compound & space group & system & experimental value & method & remark & result \\
\hline
rhombohedral LiY3Pd2Zn2 & R-3m & - & - & SevenNet-0 (machine-learned potential) & - & lowest optical phonon frequency at Γ (imaginary shown as negative) 47.01 cm^-1 \\
Cs2AgYCl6 & Fm-3m & -1% biaxial strain in the (001) plane & - & SevenNet-l3i5 (machine-learned potential) & - & E_strain 0.621 meV/atom; average in-plane stress (σ_xx + σ_yy)/2 (tensile > 0) -0.324 GPa \\
rutile VO2 & - & - & - & LAK & - & total magnetic moment per atom 0.33 μ_B/atom \\
double perovskite Ba2ScNbO6 & - & ε_biax = +1.6% in the (001) plane & - & PBEsol & - & density ρ 6.008 g/cm³; average nearest-neighbor distance ⟨d_NN⟩ 2.189 Å; shortest center-to-vertex distance in the Sc coordination polyhedron 2.078 Å; maximum first-shell bond length around scandium 2.148 Å; ε_⊥ (normal to the (001) plane) -0.899 % \\
monoclinic ScCu2GaO4 & P2/m & - & - & PBE & - & cell volume per atom 12.3 Å³/atom \\
rhombohedral MgZn4S5 & R3m & - & - & PET-OMAD-S (machine-learned potential) & - & elastic constant C44 22.52 GPa; ν_H 0.322; longitudinal wave velocity of the polycrystalline aggregate 5.393 km/s; polycrystalline shear wave velocity 2.762 km/s; Debye characteristic temperature from elastic data 340.1 K \\
tetragonal YCr4Fe8 & I4/mmm & - & - & PBE & - & total magnetic moment per atom 0.80 μ_B/atom \\
hexagonal WS2 & P63/mmc & ε_biax = +1.5% in the (0001) plane & unstrained WS2 (2H, P63/mmc): band gap 1.35 eV (single crystal, 300 K, indirect, optical absorption) & GW (G0W0@LDA) & - & calculated band gap E_g 1.34 eV \\
tetragonal Cd8SnSiGe2 & I4/mmm & - & - & PET-OMat-S (machine-learned potential) & - & ΔE_f 0.13 eV per atom \\
PtNi2 & Immm & -3% uniaxial strain along [100] & - & r2SCAN & - & N(E) within ~0.2 eV of E_F 1.186 states/eV per atom; Fermi velocity averaged over the Fermi surface 3.180 10⁵ m/s; spin polarization near the Fermi level -74.84 %; maximum spin magnetic moment on a single atom 0.814 Bohr magnetons \\
TaNb3N4 & Pm & - & - & PBE & doubtful: the cell may not be fully relaxed & shortest center-to-vertex distance in the Ta coordination polyhedron 2.096 Å; maximum first-shell bond length around tantalum 2.127 Å \\
rhombohedral Ga5AlN6 & R3 & - & - & PBEsol & - & ΔE_f -0.73 eV per atom \\
tetragonal LiGd5Te8 & I-4 & - & - & PBE+U & - & ΔE_f -1.57 eV per atom \\
3R-GaSe & - & - & GaSe (phase not stated): formation enthalpy -158.99 kJ/mol, or -0.82391 eV/atom (298 K) & r2SCAN+D4 & - & ΔE_f -0.68 eV per atom \\
trigonal Ti3V3Al2C4 & P3m1 & - & - & r2SCAN & - & cell volume per atom 11.7 Å³/atom \\
rhombohedral Sb & R-3m & -2% strain applied along the [11-20] axis & unstrained Sb (R-3m): volume 30.14 Å³/atom (diffraction) & PBEsol & - & cell volume per atom 29.7 Å³/atom \\